Calculated properties

Compound & Symmetry & System & Theory & Remark & Cell volume per atom [Å³ per atom] & expt. \\
\hline
W2MoReS8 & Pmm2 & - & PBE+D3(BJ) & - & 17 & - \\
trigonal Te & P3221 & - & vdW-DF & - & 38 & volume = 33.77 Å³/atom (diffraction) \\
LuAuAl & F-43m & - & PBE & - & 23 & - \\
LaYSc2O6 & P-3m1 & +1% biaxial strain in the (10-10) plane & PBE & - & 15 & - \\
SnSiO4 & R-3m & - & PBE & - & 23 & - \\
GeSi3O8 & P3 & +2.4% biaxial strain in the (0001) plane & rigid-ion Morse (force field) & doubtful & 18 & - \\
Hf3NbO8 & P-4m2 & under 6 GPa pressure & PET-OMat-S (machine-learned potential) & - & 11 & - \\
SnSSe & P6_3mc & - & MACE-MPA-0+D3(BJ) (machine-learned potential) & - & 24 & - \\
SbO2 & I4_1/amd & - & LAK & - & 16 & SbO2 (Pna21): volume = 12.83 Å³/atom (diffraction) \\
SiO2 & P6_222 & (10-10)-plane biaxial strain: +1% & PBEsol & - & 14 & unstrained SiO2 (P6222): volume = 13.23 Å³/atom (diffraction) \\
NbTaW2Mo4 & R-3m & - & PBEsol & - & 16 & - \\
HfSnO4 & P-4m2 & at 20 GPa & PET-OMAD-S (machine-learned potential) & - & 10 & - \\
ordered Hf0.5Ti0.5C & Pmmn & - & PBE & - & 11 & - \\
ZnHfF6 & Fm-3m & (110)-plane biaxial strain: -2.4% & PBEsol & - & 16 & - \\
wurtzite CuCl & P6_3mc & uniaxial strain ε = -1% along [1-100] & PW91 & - & 20 & unstrained CuCl (P63mc): volume = 21.25 Å³/atom (diffraction) \\
InGaPAs & R3m & (0001)-plane biaxial strain: -1% & PET-OMat-S (machine-learned potential) & - & 25 & - \\
Cd2ZnS2Se & Imm2 & - & PET-OMat-S (machine-learned potential) & - & 25 & - \\
Al4B2N3P3 & P3m1 & - & rev-vdW-DF2 & - & 12 & - \\
Sc2InN3 & P4/mmm & - & MACE-MPA-0 (machine-learned potential) & - & 12 & - \\
CdZnSSe & P3m1 & -0.5% biaxial strain in the (0001) plane & PBEsol & - & 24 & - \\
NiAuIn & P3m1 & - & SevenNet-0 (machine-learned potential) & - & 17 & - \\
In4YSc3N8 & P3m1 & - & PET-OMat-S (machine-learned potential) & - & 16 & - \\
HfMoN2 & P-3m1 & (10-10)-plane biaxial strain: -3% & PBE & - & 11 & - \\
CdPbO2 & P4mm & under 1 GPa pressure & vdW-DF-C09 & - & 16 & - \\
Mg3Zn2CdO6 & Pm & uniaxial strain ε = -2.4% along [010] & PBEsol & - & 12 & - \\
Sr4PtO6 & R-3c & - & SevenNet-0 (machine-learned potential) & - & 15 & volume = 14.81 Å³/atom (diffraction) \\
CdZn2O3 & Cm & +1.5% uniaxial strain along [100] & PBE+D3 & - & 14 & - \\
NiO & Fm-3m & - & PBEsol & not the ground state & 9 & volume = 9.08 Å³/atom (diffraction) \\
Tb2Co3Ga9 & Cmcm & - & PBE & - & 16 & - \\
epsilon-FeSi & P2_13 & - & PBE & - & 11 & - \\
SrMnNiF7 & C2 & - & PBE+U & - & 13 & - \\
TaWCo6 & P-6m2 & (11-20)-plane biaxial strain: -3.6% & MACE-MPA-0 (machine-learned potential) & - & 12 & - \\